We ran r2SCAN meta-GGA on Ti₂Be₃Ge (P6₃/mmc, no. 194) and found that its volume is 11.9 Å³/atom.
When BiGaSb2O8 (C2/c) is calculated with r2SCAN meta-GGA, the volume is 11.9 Å³/atom.
We ran r2SCAN meta-GGA on LiMgPt (F-43m) and found that its volume is 18.6 Å³/atom.
We ran r2SCAN meta-GGA on VCr₂SiB₅ (Pmm2, no. 25) and found that its volume is 9.0 Å³/atom.
We ran r2SCAN meta-GGA on LuS (P-6m2, no. 187) and found that its volume is 20.3 Å³/atom. In experiments on LuS (Fm-3m), the volume is 18.85 Å³/atom (diffraction).
We ran HSE06 hybrid DFT on Sr₈Bi₆PaSbO₂₄ (P-1, no. 2) and found that its volume is 15.4 Å³/atom.
When TiZn₄ (R-3m, no. 166) is calculated with r2SCAN meta-GGA, the volume is 14.7 Å³/atom.
We ran r2SCAN meta-GGA on rhombohedral HgTiO₃ (R3c, no. 161) and found that its volume is 11.5 Å³/atom.